According to PET-OMat-S (machine-learned potential), wurtzite GaN (P6$_3$mc, #186) has a cell volume per atom of 11.8 A^3/atom. In experiments on GaN (P63mc), the volume is 11.52 Å³/atom (diffraction).

According to DFT-r2SCAN, AgPO3 (R-3c) has a density ρ of 6.886 g cm⁻³, a mean NN distance of 1.890 Å, a cell parameter a of 5.027 Å, a c of 12.35 Å and an average P-site bond length (6 nearest neighbors) of 1.796 Å.

According to DFT-PBEsol, CuIn$_2$ (Amm2, #38) (under an applied pressure of 2 GPa) has a calculated electronic band gap of 0.00 eV.

At the DFT (LDA) level, TaVS$_5$ (Pmm2, #25) (under an applied pressure of 9 GPa) shows a DOS within ~0.4 eV of E$_F$ of 0.570 states/eV per atom and a maximum site-projected spin moment of 0.000 Bohr magnetons.

At the DFT-PBE level, MnS (P6$_3$/mmc, #194) (-1.2% uniaxial deformation along [0001]) shows a cell parameter a of 3.554 Å, a c of 5.860 Å, a density ρ of 4.508 g cm⁻³, a mean NN distance of 2.521 Å, a distance from manganese to the closest atom in its first coordination shell of 2.521 Å and a maximum first-shell bond length around manganese of 2.521 Å. When unstrained MnS (rock salt, Fm-3m) is measured, the density is 4.0546 g/cm³ (298 K, X-ray density).

According to PBE+U, Fe$_2$HgP$_2$O$_8$ (Fddd, #70) has a cell volume per atom of 12.9 A^3/atom.

According to DFT (LDA), PbSnSe$_3$ (R3m, #160) has a bulk modulus K of 44 GPa.

According to DFT-r2SCAN, wurtzite AlN (biaxially strained by +3% in the (0001) plane) has an ε$_s$ of 8.8. Experimentally, unstrained AlN (hexagonal, P63mc) has a static permittivity of 8.9 (at 1 MHz).

According to HSE03, marcasite-type OsP$_2$ (-0.8% uniaxial deformation along [010]) has a calculated electronic band gap of 1.25 eV. Experiment gives unstrained OsP2 (Pnnm) a band gap of 1.2 eV (powder, 300 K, optical reflectance).

At the DFT-r2SCAN level, ordered InTe$_{0.5}$S$_{0.5}$ (Fmmm, #69) (biaxially strained by +0.5% in the (001) plane) shows a calculated lowest direct band-gap energy E$_{dir}$ of 0.206 eV.

According to DFT (LDA), SbBN$_2$ (R3m, #160) (remark: doubtful: it includes the strain energy of another functional's geometry) has an enthalpy of formation of 0.08 eV per atom.

According to optB88-vdW, ordered Sn$_{0.125}$Si$_{0.875}$ (P$\bar{4}$3m, #215) (biaxially strained by +0.5% in the (001) plane) has a calculated lowest direct band-gap energy E$_{dir}$ of 0.415 eV.

At the DFT-PBEsol level, NiAs-type NiS (biaxially strained by +1% in the (0001) plane) shows a cell volume per atom of 12.9 A^3/atom. When unstrained NiS (P63/mmc) is measured, the volume is 13.71 Å³/atom (300 K, diffraction).

At the PET-OMat-S (machine-learned potential) level, Zn$_5$Al$_3$ (F222, #22) (remark: without LO-TO splitting) shows a highest optical phonon frequency at Γ of 266 cm-1.

At the PBEsol0 level, HfTi$_2$O$_6$ (C222, #21) shows a calculated lowest direct band-gap energy E$_{dir}$ of 6.154 eV.

According to DFT-PBEsol, Pb$_3$CGe$_2$ (I$\bar{4}$m2, #119) has a density ρ of 8.090 g cm⁻³, a mean NN distance of 2.542 Å, a cell parameter a of 4.185 Å, a c of 18.26 Å and an average Pb-site bond length (first coordination sphere) of 2.542 Å.

At the DFT-PBE level, Mo$_3$FeN$_4$ (P2/m, #10) (-3% uniaxial deformation along [010]) shows a cell volume per atom of 9.7 A^3/atom.

At the HSE06@PBE level, Sr$_2$SnS$_4$ (Ama2, #40) (biaxially strained by -1.2% in the (010) plane) shows a calculated electronic band gap of 3.61 eV.

At the DFT (LDA) level, layered LiNbO$_2$ (biaxially strained by +1% in the (0001) plane) shows a calculated lowest direct band-gap energy E$_{dir}$ of 1.538 eV.

At the DFT-PBE level, BiRuO$_3$ (R3c, #161) (-1.5% uniaxial deformation along [0001]) shows a DOS within ~0.2 eV of E$_F$ of 0.670 states/eV per atom, an E$_{strain}$ of 1.028 meV per atom and a uniaxial stress (+ tensile, − compressive) of -1.666 GPa.

At the SevenNet-0 (machine-learned potential) level, a sheet of In2Te3 (+0.75% biaxial strain in its plane) shows an E$_{strain}$ of 0.623 meV per atom and an average in-plane stress (tensile positive) of 0.406 N/m.

According to DFT-PBE, ZrGe$_3$O$_8$ (Cmmm, #65) has a density ρ of 5.709 g cm⁻³, a mean NN distance of 1.937 Å, a cell parameter a of 6.429 Å, a lattice constant b of 6.562 Å, a c of 6.027 Å and an average Ge-site bond length (6 nearest neighbors) of 1.940 Å.

At the GFN1-xTB (tight binding) level, TiRu$_3$O$_8$ (Immm, #71) (biaxially strained by -0.8% in the (001) plane) shows a cell volume per atom of 10.1 A^3/atom.

At the DFT-PBEsol level, Cs$_2$Pb$_2$Br$_3$I$_3$ (Cmmm, #65) (biaxially strained by +1.5% in the (010) plane) shows a cell volume per atom of 46.1 A^3/atom.

According to PET-OMat-S (machine-learned potential), D024 HfPt$_3$ has a cell volume per atom of 16.3 A^3/atom. Measurements on it find a volume of 15.83 Å³/atom (diffraction).

At the SevenNet-l3i5 (machine-learned potential) level, Pb$_2$SnHf$_3$O$_9$ (P4/mmm, #123) shows a min. optical phonon freq. at Γ (imag. as negative) of -130.2 cm-1.

According to PET-OMAD-S (machine-learned potential), BaAu2Se2 (I4/mmm) has a min. optical phonon freq. at Γ (imag. as negative) of -50.82 cm-1.

At the SevenNet-l3i5 (machine-learned potential) level, SrZrI$_2$ (P$\bar{3}$m1, #164) shows an enthalpy of formation of -0.70 eV per atom.

According to GFN1-xTB (tight binding), PtS2 (P-3m1) (+1% biaxial strain in the (0001) plane) has a min. optical phonon freq. at Γ (imag. as negative) of -238.6 cm-1.

At the DFT-PBE level, HfSi$_5$C$_5$Sn (P3m1, #156) (remark: doubtful: it includes the strain energy of another functional's geometry) shows an enthalpy of formation of 0.19 eV per atom.

At the DFT-r2SCAN level, InCuSc$_2$O$_4$ (P$\bar{6}$m2, #187) (remark: without LO-TO splitting) shows a highest optical phonon frequency at Γ of 718 cm-1.

According to DFT-PBE, Nb2MnCoSb2 (R3m) (-1.5% uniaxial strain along [11-20]) has a cell parameter a of 4.240 Å, a c of 20.68 Å, a density ρ of 8.491 g cm⁻³, a mean NN distance of 2.550 Å, a distance from niobium to the closest atom in its first coordination shell of 2.504 Å and a maximum first-shell bond length around niobium of 2.994 Å.